Computed values

Task: estimate the LDA result for 2H-WS2 (space group P63/mmc) (-2.25% uniaxial strain along [11-20]).
Answer: direction-averaged hole mass mh (harmonic mean) 0.678 m_e, E_strain 7.487 meV/atom and uniaxial normal stress (compression negative) -6.206 GPa
When WS2 (single layer, P63/mmc) is measured, the hole mass is 0.4 m_e (monolayer, film, 110 K, ARPES).

Task: estimate the LAK result for Rb2Ge2Cl3I3 (space group Pmmm) (remark: doubtful: the gap is so narrow that the bands may be inverted).
Answer: direction-averaged hole mass mh (harmonic mean) 0.051 m_e

Q: What does mBJ give for PbCd2SeTe2 (space group #44) (remark: doubtful)?
A: The direction-averaged hole mass mh (harmonic mean) is 0.863 m_e.

Task: estimate the LDA result for Mg2CdZn2O5 (space group #160) (+2.25% equibiaxial strain in (10-10), other strain components zero).
Answer: direction-averaged hole mass mh (harmonic mean) 0.494 m_e, E_strain 11.44 meV/atom and average of the two in-plane principal stresses (tension taken as positive) 6.316 GPa

Task: estimate the PBE result for MgYGaSnN4 (space group #6).
Answer: direction-averaged hole mass mh (harmonic mean) 2.427 m_e

Task: estimate the r²SCAN result for MgZnHf2O6 (space group #146) ((0001) plane strained biaxially by -1.6%) (remark: doubtful).
Answer: direction-averaged hole mass mh (harmonic mean) 2.350 m_e and E_strain 7.733 meV/atom

Q: What does TPSS give for KCuTiN2 (space group #115) ((001) plane strained biaxially by +1%)?
A: The direction-averaged hole mass mh (harmonic mean) is 1.488 m_e.

Q: What does PBE give for Ge2ZrTiO8 (space group #3) ((001) plane strained biaxially by -1.5%) (remark: doubtful)?
A: The direction-averaged hole mass mh (harmonic mean) is 3.870 m_e.

Task: estimate the LDA result for YLuAl2O6 (space group #164).
Answer: direction-averaged hole mass mh (harmonic mean) 1.218 m_e

Task: estimate the PBE+U result for ZrGeO4 (space group #65).
Answer: direction-averaged hole mass mh (harmonic mean) 1.768 m_e, isotropic shear modulus μ (Hill approximation) 102.6 GPa, VRH Young's modulus 262.6 GPa, Poisson's ratio (Voigt–Reuss–Hill average) 0.280 and vL (polycrystal) 7.809 km s⁻¹

Task: estimate the PBE result for Ga5AlN6 (space group Cm) (+4.5% biaxial strain in the (100) plane, other dimensions held).
Answer: direction-averaged hole mass mh (harmonic mean) 0.363 m_e, E_strain 55.69 meV/atom and average of the two in-plane principal stresses (tension taken as positive) 15.68 GPa

Task: estimate the LDA result for Na2MgSe2 (space group #72) (+1.2% [001] uniaxial strain) (remark: doubtful).
Answer: direction-averaged hole mass mh (harmonic mean) 0.525 m_e

Task: estimate the PBE result for Hf3SnO8 (space group #38).
Answer: direction-averaged hole mass mh (harmonic mean) 1.486 m_e

Task: estimate the r²SCAN result for HfZrGe2O8 (space group #8).
Answer: direction-averaged hole mass mh (harmonic mean) 2.849 m_e

Q: What does PBE give for 2H-CuGaO2 (space group P63/mmc) (+3% biaxial strain in the (0001) plane, other dimensions held) (remark: doubtful)?
A: The direction-averaged hole mass mh (harmonic mean) is 3.422 m_e.

Q: What does rev-vdW-DF2 give for SnPbO2 (space group Cm)?
A: The direction-averaged hole mass mh (harmonic mean) is 1.527 m_e.